compound & symmetry & system & theory & remark & theoretical bandgap [eV] & expt. \\
\hline
silver sulfide bromide (Ag3SBr) & R3 & at the lattice parameters of Ag3SI & r²SCAN & - & 0.9 & Ag3SBr (cubic anti-perovskite, Pm-3m): band gap 0.97 eV (film, photothermal deflection spectroscopy) \\
CaZnO2 & R3m & - & GGA-PBEsol & - & 1.5 & - \\
Zr2NCl & P-6m2 & - & DFT-LDA & - & 0.0 & - \\
ordered Sc0.5Ga0.5N & P3m1 & - & GW (G0W0 from PBE) & - & 3.1 & - \\
zincblende gallium antimonide & F-43m & - & r2SCAN+D3(BJ) & - & 0.5 & band gap 0.7 eV (zincblende, 300 K) \\
ZrS2 & - & sheet, on the lattice of TiS2 & MS2 & - & 0.5 & - \\
BiPb2NbO6 & P4/mmm & - & HSE & - & 0.0 & - \\
corundum V2O3 & R-3c & - & optB88-vdW & not the ground state & 0.0 & V2O3 (phase not stated): band gap 0.66 eV (70 K) \\